Computed values

Pb₂SeTe(110) surface (I4₁/amd), 8.9 Å thick by HISS => calculated energy gap 1.7 eV; vs lab value: bulk PbSe0.5Te0.5 (alloy, Fm-3m): band gap 0.3 eV (300 K, optical gap)
In₆P₅As (Pm), silicon atom occupying a phosphorus lattice site (site 2 of 5), 1 of 10 replaced by HSE06 (remark: doubtful: it includes the strain energy of another functional's geometry) => energy of substitution 2.1 eV
BaTlAs (P3m1) by r2SCAN+D4 => enthalpy of formation -0.9 eV/atom
In₄SiGeS₁₀ (P1) by AK13 (remark: doubtful) => reciprocal of the direction-averaged inverse hole effective mass 1.619 m_e
LaGe(100) surface (Cmcm), 4.5 Å thick by GGA-PBEsol => E_vac − EF 3.0 eV
Ti₄TaNb₃C₈ (C2/m), neutral vacancy on the titanium sublattice (site 1 of 2), pure-element reservoirs, 48-atom supercell by r2SCAN+D3(BJ)-ATM => defect formation enthalpy ΔHf 6.8 eV
Zr₅Ga₂Sb (Fmmm), tin atom occupying an antimony lattice site, 1 of 4 replaced by BEEF-vdW => density of electronic states g(E) within roughly 0.4 eV on either side of the Fermi level 1.159 states/eV per atom
FePtNi₂ (P4/mmm), neutral vacancy on the iron sublattice, pure-element reservoirs, 32-atom supercell by r2SCAN+rVV10 (remark: doubtful: it includes the strain energy of another functional's geometry) => defect formation enthalpy ΔHf 1.9 eV
Ca₂Mn₂VO₈ (C2) by PET-OMat-S (machine-learned potential) => GH 53.68 GPa, Hill Young's modulus EH 140.9 GPa, maximum phonon frequency at Γ (simulation cell) 855.5 cm⁻¹, formation energy referenced to the C2/m phases of Ca₂V₃O₈ and Ca₂Mn₃O₈ -9.716 meV atom⁻¹, Voigt-Reuss-Hill Poisson ratio ν_VRH 0.312, longitudinal sound velocity vl (polycrystalline) 7.121 km s⁻¹
La₂Cu₄As₂P (C222₁) by GGA-PBEsol => enthalpy of formation -0.6 eV/atom
V4SnC2Se (P-6m2), (11-20) surface, 7.7 Å film by r²SCAN => density of electronic states g(E) within roughly 0.2 eV on either side of the Fermi level 0.732 states/eV per atom
BaFeCoP2 (I-4m2), (100) surface, 5.6 Å film by GGA-PBEsol => calculated energy gap 0.0 eV